DFT results

| Formula | Space group | System | Theory | Remark | Result | experimental value |
|---|---|---|---|---|---|---|
| FeMn4Sn3 | No. 162 | - | r²SCAN | - | net magnetization 2.1 μB per atom | - |
| Mo13V3 | No. 38 | - | r²SCAN | - | atomic volume 15 Å³/atom | - |
| scandium digermanate (Sc2Ge2O7) | No. 11 | - | r2SCAN+rVV10 | - | net magnetization 0.0 μB per atom | - |
| AsIn3O7(12-1) slab | No. 11 | - | r²SCAN | - | IP 7.0 eV | - |
| NbSn | No. 198 | - | r²SCAN | −0.11 eV on another face | r²SCAN adsorption energy of H -0.48 eV | - |
| O4SbTl3 | No. 173 | - | r2SCAN+rVV10 | - | atomic volume 21 Å³/atom | - |
| double perovskite LaMgNaO6Te | - | - | HSE06+D3 | - | calculated electronic band gap 5.1 eV | - |
| 1T-zirconium(IV) selenide(0001) slab | - | - | band alignment in G0W0 (on r2SCAN's bands) | - | E_vac − E_VBM (G0W0, lowest-energy surface) 6.64 eV; EA (G0W0) 5.33 eV | ZrSe2 (P-3m1): ionisation energy 6.12 eV (single crystal, (001) face, photoemission), electron affinity 5.02 eV ((001) face, photoemission threshold minus known band gap) |
| AlReSc(121) slab | No. 74 | - | r²SCAN | - | work function φ 4.0 eV | - |
| Ga2O7Si2 | No. 15 | carriers: electrons | HSE06 | - | minimum vertical separation between the two lowest conduction bands near the CBM (HSE06, up to 5 eV) 2.01 eV | - |
| GaSi3Y3 | No. 63 | - | r²SCAN | - | surface energy γ of the lowest-energy face in its most stable termination 0.99 J/m^2 | - |
| Ni9O10Zn(2-21) slab | No. 2 | - | r2SCAN+U | - | E_surf 1.1 J/m^2 | - |
| CuPt3Si4Sr2 | No. 115 | - | r²SCAN | - | shear modulus 49 GPa; E 129 GPa | - |
| lithium orthotellurate (Li6TeO6) | No. 148 | (0001) slab | r²SCAN | - | IP 5.8 eV | - |
| perovskite O3VYb | - | - | r²SCAN | - | calculated electronic band gap 0.0 eV | - |
| periclase (magnesium monoxide) | - | - | a hybrid's calculation of manganese's light (HSE06 ΔSCF on r2SCAN+U's structure, scaled to measurement) | - | Mn²⁺ emission energy 1.623 eV | - |